Simulation summary

Task: estimate the r²SCAN result for rhombohedral HgRuP2 [R3m].
Answer: lattice constant a 3.837 Å, lattice constant c 19.46 Å, density 7.297 g/cm³, mean distance to the nearest neighbour 2.292 Å, shortest distance from Hg to its first shell of neighbours 2.517 Å and longest distance from Hg to its first shell of neighbours 2.566 Å

Q: What does GGA-PBE give for D0a TaNi3 (+1% [001] uniaxial strain)?
A: The lattice constant a is 4.236 Å, the lattice constant b is 5.100 Å, the lattice constant c is 4.598 Å, the density is 11.94 g/cm³, the mean distance to the nearest neighbour is 2.544 Å and the shortest distance from Ta to its first shell of neighbours is 2.554 Å.
In experiments on TaNi3 (Pmmn), a = 4.24, b = 5.1, c = 4.52 Å (diffraction, on the paper's own axes).

Task: estimate the GGA-PBE result for orthorhombic GaAl5As6 [Pmm2] (under biaxial strain of -1.5% in the (001) plane).
Answer: lattice constant a 3.996 Å, lattice constant b 11.99 Å, lattice constant c 5.807 Å, density 3.902 g/cm³, mean distance to the nearest neighbour 2.469 Å and shortest distance from As to its first shell of neighbours 2.468 Å

Task: estimate the GGA-PBEsol result for hexagonal La2MoN2O2 [P-6m2].
Answer: lattice constant a 3.481 Å, lattice constant c 9.878 Å, density 6.950 g/cm³, mean distance to the nearest neighbour 2.210 Å, shortest distance from N to its first shell of neighbours 2.010 Å and longest distance from N to its first shell of neighbours 2.868 Å

Q: What does r²SCAN give for Pb2Sn2Se3S [I4/mmm] (at 1 GPa)?
A: The lattice constant a is 6.015 Å, the lattice constant c is 12.05 Å, the density is 7.014 g/cm³, the mean distance to the nearest neighbour is 2.980 Å, the shortest distance from S to its first shell of neighbours is 2.933 Å and the longest distance from S to its first shell of neighbours is 3.007 Å.

Q: What does GGA-PBEsol give for rhombohedral MgCdSn2O6 [R3] (at p = 10 GPa)?
A: The lattice constant a is 5.324 Å, the lattice constant c is 13.93 Å, the density is 6.851 g/cm³ and the mean distance to the nearest neighbour is 2.035 Å.

Task: estimate the GGA-PBE result for Cs4PbI6 [R-3c].
Answer: lattice constant a 14.92 Å, lattice constant c 18.62 Å, density 4.163 g/cm³ and mean distance to the nearest neighbour 3.521 Å
Experiment gives it a = 14.609, c = 18.36 Å (trigonal R-3c, 300 K, hexagonal setting, powder XRD).

Q: What does r²SCAN give for cubic TaAl2 [Fm-3m]?
A: The lattice constant a is 6.234 Å, the density is 6.440 g/cm³ and the mean distance to the nearest neighbour is 2.699 Å.